{"compound": "PbMnO(BO₃)", "space_group": "Pnma, No. 62", "method": "HSE06 hybrid DFT", "optical permittivity ε_opt": 4.42, "refractive index n": 2.10, "double refraction": 0.179, "reflectance R (hν < E_g)": 0.126, "electronic contribution to the polarizability [Å³ per formula unit]": 11.1}
{"compound": "Tl2B12H12", "space_group": "Fm-3", "method": "HSE06 hybrid DFT", "optical permittivity ε_opt": 3.10, "refractive index n": 1.76, "double refraction": 0.000, "reflectance R (hν < E_g)": 0.076, "electronic contribution to the polarizability [Å³ per formula unit]": 30.1}
{"compound": "antimony sulfide", "space_group": "R3̄m, No. 166", "method": "HSE06 hybrid DFT", "optical permittivity ε_opt": 14.6, "refractive index n": 3.82, "double refraction": 1.220, "reflectance R (hν < E_g)": 0.343, "electronic contribution to the polarizability [Å³ per formula unit]": 23.8, "observed": "Sb2S3 (Pnma): refractive index 3.308 (at 1550 nm, crystalline state, ellipsometry); Sb2S3 (orthorhombic, Pnma): electronic permittivity 7.2 (in the basal plane); Sb2S3 (stibnite, Pnma): size of the birefringence 0.61 (single crystal, at 610 nm, difference of two measured principal indices)"}
{"compound": "Sr₂CaSe₃", "space_group": "P3̄m1, No. 164", "method": "r2SCAN and r2SCAN+rVV10", "optical permittivity ε_opt": 4.86, "lattice contribution to the static dielectric constant": 5.54, "refractive index n": 2.20, "double refraction": 0.002, "reflectance R (hν < E_g)": 0.141, "electronic contribution to the polarizability [Å³ per formula unit]": 23.2}
{"compound": "Li3MnO4", "space_group": "Pmn21", "method": "r2SCAN+U and HSE06", "optical permittivity ε_opt": 3.16, "lattice contribution to the static dielectric constant": 3.63, "refractive index n": 1.78, "double refraction": 0.047, "reflectance R (hν < E_g)": 0.078, "electronic contribution to the polarizability [Å³ per formula unit]": 8.25}
{"compound": "HoSF", "space_group": "P4/nmm, No. 129", "method": "HSE06 hybrid DFT", "optical permittivity ε_opt": 5.14, "refractive index n": 2.27, "double refraction": 0.279, "reflectance R (hν < E_g)": 0.151, "electronic contribution to the polarizability [Å³ per formula unit]": 6.57}
{"compound": "Sr₆CdSn(BO₃)₆", "space_group": "R3̄, No. 148", "method": "HSE06 hybrid DFT", "optical permittivity ε_opt": 2.99, "refractive index n": 1.73, "double refraction": 0.020, "reflectance R (hν < E_g)": 0.071, "electronic contribution to the polarizability [Å³ per formula unit]": 37.9}
{"compound": "Li₅AlS₄", "space_group": "P2₁/m, No. 11", "method": "r2SCAN meta-GGA", "optical permittivity ε_opt": 3.98, "lattice contribution to the static dielectric constant": 8.07, "refractive index n": 1.99, "double refraction": 0.045, "reflectance R (hν < E_g)": 0.110, "electronic contribution to the polarizability [Å³ per formula unit]": 19.8}
{"compound": "Zn₂FeSbO₆", "space_group": "R3, No. 146", "method": "r2SCAN+U and HSE06", "optical permittivity ε_opt": 4.48, "lattice contribution to the static dielectric constant": 14.1, "refractive index n": 2.12, "double refraction": 0.031, "reflectance R (hν < E_g)": 0.128, "electronic contribution to the polarizability [Å³ per formula unit]": 13.6}
{"compound": "Cs₂DyCl₅", "space_group": "Pnma, No. 62", "method": "r2SCAN and r2SCAN+rVV10", "remark": "has imaginary modes", "optical permittivity ε_opt": 2.74, "lattice contribution to the static dielectric constant": 3.98, "refractive index n": 1.65, "double refraction": 0.014, "reflectance R (hν < E_g)": 0.061, "electronic contribution to the polarizability [Å³ per formula unit]": 22.9}
{"compound": "BaHfGeO₅", "space_group": "C2/c, No. 15", "method": "HSE06 hybrid DFT", "optical permittivity ε_opt": 3.44, "refractive index n": 1.85, "double refraction": 0.053, "reflectance R (hν < E_g)": 0.090, "electronic contribution to the polarizability [Å³ per formula unit]": 12.7}
{"compound": "SnSe2", "space_group": "I-42d", "method": "HSE06 hybrid DFT", "optical permittivity ε_opt": 6.56, "refractive index n": 2.56, "double refraction": 0.124, "reflectance R (hν < E_g)": 0.192, "electronic contribution to the polarizability [Å³ per formula unit]": 14.2, "observed": "SnSe2 (CdI2 type, P-3m1): size of the birefringence 0.38 (single crystal, at 1000 nm); SnSe2 (P-3m1): electronic permittivity 9.4 (along c), refractive index 3.26 (in the basal plane)"}
{"compound": "Mo₂TeS₃", "space_group": "P3m1, No. 156", "method": "r2SCAN and r2SCAN+rVV10", "optical permittivity ε_opt": 13.5, "lattice contribution to the static dielectric constant": 0.57, "refractive index n": 3.67, "double refraction": 1.509, "reflectance R (hν < E_g)": 0.327, "electronic contribution to the polarizability [Å³ per formula unit]": 22.8}
{"compound": "ZnIn₂GeO₆", "space_group": "R3, No. 146", "method": "r2SCAN meta-GGA", "optical permittivity ε_opt": 4.30, "lattice contribution to the static dielectric constant": 10.5, "refractive index n": 2.07, "double refraction": 0.054, "reflectance R (hν < E_g)": 0.122, "electronic contribution to the polarizability [Å³ per formula unit]": 14.0}
{"compound": "La₃MgAlS₇", "space_group": "P6₃, No. 173", "method": "r2SCAN meta-GGA", "optical permittivity ε_opt": 5.99, "lattice contribution to the static dielectric constant": 10.9, "refractive index n": 2.45, "double refraction": 0.035, "reflectance R (hν < E_g)": 0.176, "electronic contribution to the polarizability [Å³ per formula unit]": 41.5}
{"compound": "Pr₄O₄Se₃", "space_group": "Amm2, No. 38", "method": "r2SCAN meta-GGA", "optical permittivity ε_opt": 7.17, "lattice contribution to the static dielectric constant": 13.5, "refractive index n": 2.68, "double refraction": 1.117, "reflectance R (hν < E_g)": 0.208, "electronic contribution to the polarizability [Å³ per formula unit]": 36.5}